DFT results

[HSE06] ZrGeTe (space group P4/nmm): calculated band gap = 0.0 eV [experimental value: band gap = 0 eV (tetragonal ZrSiS-type (PbFCl-type), metallic, no gap)]
[HSEsol] Rb2SiAs2 (space group Ibam): calculated band gap = 1.6 eV
[HSE06] LuOF (lutetium oxyfluoride) (space group P4/nmm): calculated band gap = 6.3 eV
[r2SCAN] double perovskite Sr2GdRuO6: calculated band gap = 1.1 eV
[HSE06] Fr2CuVS4 (space group Fddd): calculated band gap = 2.2 eV
[HSE06] elpasolite Cs2KGaF6: calculated band gap = 8.9 eV
[HSE06] BaTeO3 (barium tellurite) (space group P21/m): calculated band gap = 3.9 eV [experimental value: band gap = 3.7 eV (powder, diffuse reflectance)]
[PBE] Sr2Mn2O5 (space group Pbam): calculated band gap = 1.2 eV
[PBE] LaRu4P12 (space group Im-3): calculated band gap = 0.0 eV [experimental value: band gap = 0 eV (a metal, no gap)]
[r2SCANh] Ac2TiO2N2 (space group I4/mmm): calculated band gap = 1.4 eV
[HSE06] Ca2RhH5 (space group P4/nmm): calculated band gap = 1.4 eV
[HSE06] RbTaNiAs2 (space group I-4m2): calculated band gap = 0.3 eV